At the r2SCAN meta-GGA level, Rh₆ZnIn₅ in Cmmm shows a magnetic moment per atom of 0.00 Bohr magnetons per atom.
According to r²SCAN+rVV10, Pd₃Te₂ in Cmcm has a volume of 19.5 Å³/atom.
At the RPBE level, the (010) surface plane of FeCo₆Al₅ in Cmmm shows a RPBE adsorption energy of N of -0.08 eV.
At the HSE06 hybrid DFT level, BaLaInO₄ in Pca2₁ shows a calculated Eg (direct) of 4.16 eV.
According to HSE06 hybrid DFT, Ca₂NdNbO₆ in Pc (remark: 4f levels left out) has a calculated band gap of 5.26 eV.
According to r²SCAN, against HSE06's band edges, a N dopant on an O site (N_O) in wurtzite ZnO has a donor ionisation energy (EC − ED) of 1.71 eV, an acceptor transition level relative to the valence band maximum of 1.57 eV and a distance of the deepest charge transition level from the closer band edge of 0.96 eV.
According to r²SCAN0, Ca₂BiO₂(AsO₄) in Cmc2₁ has a calculated band gap of 5.57 eV.
At the r²SCAN+U level, CaSnF₆ in R3̄ shows a modulus of rigidity of 13.2 GPa and a Young's modulus (Y) of 24.1 GPa.
At the r2SCAN meta-GGA level, Ti₃NbIn₂N₂ in P3m1 shows a calculated density of 7.04 g/cm³, a formation energy with respect to competing phases of 36 meV per atom, an atomization energy per atom of 5.45 eV atom⁻¹ and a density of states at the Fermi energy of 0.54 per eV per atom.
At the r²SCAN+rVV10 level, La₆Rh₃Te in P2₁/m shows a magnetic moment per atom of 0.00 Bohr magnetons per atom.
At the r²SCAN+rVV10 level, LiEr₃In₄ in Im3̄m shows a modulus of rigidity of 26 GPa and a Young's modulus (Y) of 68 GPa.
According to r2SCAN meta-GGA, PrPd2Al in Pnma has a calculated density of 8.07 g/cm³, a formation energy with respect to competing phases of -5 meV per atom and a density of states at the Fermi energy of 0.48 per eV per atom.
At the HSE06 hybrid DFT level, PdGe₃₂Si₃₁ in P4̄3m shows a calculated band gap of 0.00 eV.
According to r2SCAN meta-GGA, the (11-22) surface of Ti3Mn2Rh in P-3m1 has a surface energy per unit area of 2.27 J m-2.
At the r2SCAN meta-GGA level, the neutral O vacancy (V_O) in monoclinic Sr₂CaWO₆ shows a vacancy-induced change in total magnetic moment of 0.00 Bohr magnetons.
At the PBEsol ΔSCF, scaled to measurement level, YZrF₇ in P2₁ (remark: in a strongly distorted host) shows an estimated lowest 4f→5d absorption energy of Ce³⁺ of 4.20 eV.
According to RPBE, the (131) surface plane of NdRhGe₂ in Cmcm has a RPBE adsorption energy of O of -0.79 eV, a RPBE adsorption energy of N of -0.16 eV and a DFT-RPBE ΔΔE_ads(N − O) of 0.636 eV.
According to G0W0@r²SCAN, Sr₇W₄O₁₉ in C2/m has a calculated electronic energy gap Eg in the G0W0 approximation of 4.72 eV.
According to r2SCAN meta-GGA, the neutral N vacancy (V_N) in Zr₇N₈ in P1̄ (in the nitrogen-rich limit) has a formation enthalpy of 3.68 eV.
At the r2SCAN meta-GGA level, TiNb₂Mo in Immm shows an elongation of the crystal's equilibrium form of 1.01, a flatness of the Wulff polyhedron of 1.04, a Wulff area fraction of the main facet family of 36 %, a weighted surface energy of the Wulff shape of 2.39 J m-2, an energy of formation of a 5 nm nanocrystal of 0.257 eV atom⁻¹ and a degree of sphericity of the equilibrium crystal habit of 0.97.
At the r2SCAN meta-GGA level, the (101) surface plane of CuInSnSe₄ in I4̄ (remark: may be polar) shows a surface energy per unit area of 0.46 J m-2.
According to HSE06 hybrid DFT, Rb₂Nb₃F₉ in C2/m has a calculated band gap of 2.24 eV.
At the DD-r²SCANH with spin-orbit coupling level, Y₂TeSe₂ in Pnma shows a calculated band gap of 1.00 eV.
According to HSE06 hybrid DFT, hexagonal GeSb₄Te₇ has a calculated Eg (direct) of 0.54 eV and a calculated energy gap including spin-orbit interaction of 0.09 eV. As measured, GeSb4Te7 (amorphous) has an optical gap of 0.5 eV (film, optical transmission).
At the r2SCAN meta-GGA level, La₃VO₆ in Cmc2₁ (remark: the magnetic order is undecided) shows a maximum on-site magnetic moment of 1.40 Bohr magnetons, a magnetisation μ0M of 0.15 T and an energy gain of the FM state over the most stable alternative spin configuration of 0.0 meV per magnetic atom.
According to HSE06 hybrid DFT, InAl₂N₃ in Cmc2₁ has a calculated Eg (direct) of 3.54 eV and a calculated energy gap including spin-orbit interaction of 3.54 eV.
At the r²SCAN+rVV10 level, ZnCoB₄C₁₆N₁₆ in P3̄m1 shows a modulus of rigidity of 8 GPa and a Young's modulus (Y) of 23 GPa.
According to HSE06 hybrid DFT, V₆O₁₃ in C2/m (remark: the magnetic order is undecided) has a maximum on-site magnetic moment of 0.82 Bohr magnetons, a magnetisation μ0M of 0.22 T and an energy gain of the FM state over the most stable alternative spin configuration of 0.0 meV per magnetic atom.
According to r²SCAN+rVV10, spinel Mg₂GeO₄ has a ΔHf of -2.63 eV atom⁻¹.
According to r2SCAN meta-GGA, the (001) surface plane of La₄Al₆O₁₅ in C2/c has an ionization potential (IP) of 7.60 eV.
At the r2SCAN meta-GGA level, Ni3Pt4 in I4/mmm shows a magnetic moment per atom of 0.61 Bohr magnetons per atom.
According to r2SCAN meta-GGA, Hf4PdCu in Cmmm has a modulus of rigidity of 57 GPa and a Young's modulus (Y) of 150 GPa.